Calculated properties

Formula & Symmetry & System & Functional & Remark & Result & experiment \\
\hline
Cr$_3$Ru$_4$Zn & Im-3m & - & r²SCAN & - & maximum local moment m$_{max}$ 2.47 Bohr magnetons; μ_0M_s 0.13 T; absolute spin polarisation at the Fermi level 39 %; min(E$_{non}$-FM) − E$_{FM}$ -10 meV per magnetic atom & - \\
Tl6IrO12 & R-3 & (0001) surface & r²SCAN & - & work function Φ 6.2 eV & - \\
AlTa3N6 & Cmcm & - & r²SCAN & - & volume 12 Å³/atom & - \\
CuO & I4$_1$/acd & - & r2SCAN+U & - & rigidity modulus 63 GPa; elastic modulus 168 GPa & CuO (C2/c): shear modulus = 47 GPa (polycrystal, measured elastic data extrapolated to full density), Young's modulus = 125 GPa (polycrystal, measured elastic data extrapolated to full density) \\
wurtzite MgSe & - & - & r2SCAN+rVV10 & - & bulk modulus K 51 GPa & MgSe (Fm-3m): bulk modulus = 62.8 GPa (powder, energy-dispersive X-ray diffraction under pressure) \\
Zr$_3$NbWMoB$_2$N$_4$ & Amm2 & - & r²SCAN & - & density 8.90 g/cc; decomposition energy (negative if stable) 50 meV/atom; atomisation energy per atom 7.04 eV/atom; D(E$_F$) 0.29 per eV per atom & - \\
(2-1-12) Tl$_6$SeS$_2$ surface & P31m & - & r2SCAN+rVV10 & - & surface energy σ 0.3 J m-2 & - \\
Co$_3$C$_2$ & Pnma & - & r²SCAN & - & density 8.17 g/cc; decomposition energy (negative if stable) 405 meV/atom; atomisation energy per atom 5.48 eV/atom; D(E$_F$) 0.53 per eV per atom & - \\
Li$_2$C$_2$O$_4$·8H$_2$O & P-1 & - & HSE & - & calculated bandgap energy 5.3 eV & - \\
ZrTiGe$_2$N$_5$ & Cmcm & - & r²SCAN & the magnetic order is undecided & maximum local moment m$_{max}$ 0.45 Bohr magnetons; μ_0M_s 0.10 T; absolute spin polarisation at the Fermi level 45 %; min(E$_{non}$-FM) − E$_{FM}$ 0.0 meV per magnetic atom & - \\
TiCu$_3$Si$_3$ & Cmcm & - & r²SCAN & - & volume 13 Å³/atom & - \\
CoHfSnO$_6$ & P2$_1$2$_1$2 & - & r2SCAN+U+rVV10 & - & density 7.58 g/cc; decomposition energy (negative if stable) 89 meV/atom & - \\